DFT results

MACE-MPA-0 (machine-learned potential) predicts that Co3Ru3WTa in P4mm has a B0 of 273 GPa.
GGA-PBE predicts that Sn2Rb2O5 in P4/mmm has a lowest zone-center optical phonon frequency (negative if imaginary) of 82.19 cm⁻¹.
r²SCAN predicts that PdNi in R-3m has an electronic DOS in a window of about ±0.2 eV centered on the Fermi energy of 0.649 states/eV per atom, a Fermi-surface average of vF of 4.712 10⁵ m/s, a spin polarisation of the electronic states near the Fermi level of -55.59 % and a largest atomic spin magnetic moment of 0.946 Bohr magnetons.
GGA-PBEsol gives ScAlO3 perovskite in Pnma (-3% uniaxial strain along [001]) a volume per atom of 9 Å^3/atom. Experimentally, unstrained ScAlO3 (Pnma) has a volume of 9.30 Å³/atom (293 K, diffraction).
r²SCAN predicts that yttrium nickel borocarbide in I4/mmm (+1% biaxial strain parallel to (001)) has an electronic DOS in a window of about ±0.2 eV centered on the Fermi energy of 0.457 states/eV per atom.
PBE+D3(BJ) gives Nb2S3Se in P3m1 (+2% biaxial strain in (0001), no Poisson relaxation) a mean nearest-neighbor separation of 2.501 angstrom, a shortest Nb–X distance (X in the first shell) of 2.464 angstrom and a first-shell Nb bond distance (max.) of 2.612 angstrom.
GGA-PBEsol predicts that cubic perovskite cesium manganese trifluoride has a net magnetic moment μ of 0.0 μB per atom.
GGA-PBE predicts that ZrCrP in Pnma has a heat of formation of -0.9 eV atom⁻¹.